Simulation summary

At the revPBE+D3 level, cubic yttrium oxide shows a longitudinal acoustic velocity (vL) of 6.65 km s⁻¹, a transverse sound velocity vt of 3.49 km s⁻¹ and a Debye temperature (ΘD) of 472 K. Experiment gives it a longitudinal speed of sound of 6.931 km/s (polycrystal, 99.7% dense, ultrasonic), a transverse speed of sound of 3.712 km/s (polycrystal, 99.7% dense, ultrasonic) and a Debye temperature of 465 K (cubic, single crystal).

At the revTPSS level, Bi2CdS4 in C2/m shows an atomic volume of 24.6 Å³ per atom.

According to GGA-PBEsol, tetragonal BiOBr in P4/nmm has an atomic volume of 21.1 Å³ per atom. When BiOBr (P4/nmm) is measured, the volume is 20.64 Å³/atom (diffraction).

At the GGA-PBEsol level, PbVO3Cl in Pnma shows an atomic volume of 15.7 Å³ per atom.

At the r²SCAN level, orthorhombic lithium copper vanadate shows a cell length a of 5.638 Å, a b-axis lattice constant of 5.739 Å and a cell parameter along the c axis of 8.764 Å. In the lab, it shows a = 5.662, c = 8.758 Å (orthorhombic, Imma setting, diffraction, on the paper's own axes).

At the rev-vdW-DF2 level, C15 ZrFe2 shows a cell length a of 6.976 Å. Experimentally, ZrFe2 (Fd-3m) has a = 7.07 Å (cubic).

At the HSE06+D3 level, hexagonal close-packed zirconium shows a cell length a of 3.185 Å and a cell parameter along the c axis of 5.041 Å. In the lab, it shows a = 3.22 Å (hcp, 298 K).

At the r2SCANh level, CdI2-type magnesium iodide shows a computed direct gap Eg^dir of 5.10 eV.

According to r²SCAN, chalcopyrite copper aluminum disulfide in No. 122 has a G_iso of 38.3 GPa, an isotropic Young's modulus of 100 GPa, an isotropic Poisson ratio ν of 0.311, a c11 of 118 GPa, a c12 of 69.9 GPa and a c13 of 73.7 GPa.

According to r²SCAN, Li2B4O7 in I41cd has a G_iso of 45.7 GPa, an isotropic Young's modulus of 100 GPa, an isotropic Poisson ratio ν of 0.0971, a c11 of 132 GPa, a c12 of -1.7 GPa and a c13 of 24.8 GPa. When it is measured, the C11 is 127.6 GPa (single crystal, 298 K, plate resonance), the C12 is 1.5 GPa (tetragonal) and the C13 is 32 GPa (single crystal, 298 K, plate resonance).

According to revPBE, cubic Laves phase yttrium dialuminide has a cell length a of 7.922 Å. Experimentally, YAl2 (Fd-3m) has a = 7.863 Å (powder XRD).

At the HSEsol level, C15 HfZn2 in Fd-3m shows a cell length a of 7.275 Å. As measured, it has a = 7.32 Å (experimental value quoted from Drašner and Blažina).

At the B3LYP level, Sc5Pb3 in No. 193 shows a cell length a of 8.560 Å and a cell parameter along the c axis of 6.269 Å. When Sc5Pb3 (P63/mcm) is measured, a = 8.467, c = 6.158 Å (diffraction).

According to r2SCAN0, Ni3V2O8 in Cmce has a cell length a of 5.896 Å, a b-axis lattice constant of 11.327 Å and a cell parameter along the c axis of 8.187 Å. As measured, it has a = 5.906, b = 11.38, c = 8.24 Å (diffraction, on the paper's own axes).

At the GGA-PBE level, orthorhombic silicon phosphide in No. 36 shows a cell length a of 3.533 Å, a b-axis lattice constant of 20.571 Å and a cell parameter along the c axis of 15.636 Å. In experiments on it, a = 3.526, b = 20.563, c = 13.666 Å (single crystal, 293 K, single-crystal X-ray diffraction, on the paper's own axes).

According to BLYP, CsCl-type thallium bromide has a longitudinal acoustic velocity (vL) of 1.80 km s⁻¹, a transverse sound velocity vt of 0.786 km s⁻¹ and a Debye temperature (ΘD) of 70.8 K. Measurements on it find a longitudinal speed of sound of 2.139 km/s (CsCl type, single crystal, 300 K, Hill average of single-crystal constants, ultrasonic pulse), a transverse speed of sound of 1.096 km/s (CsCl type, single crystal, 298 K, Hill average of single-crystal constants, ultrasonic pulse) and a Debye temperature of 115.6 K (CsCl type, single crystal, 298 K, from elastic constants, Hill average of single-crystal constants, ultrasonic pulse).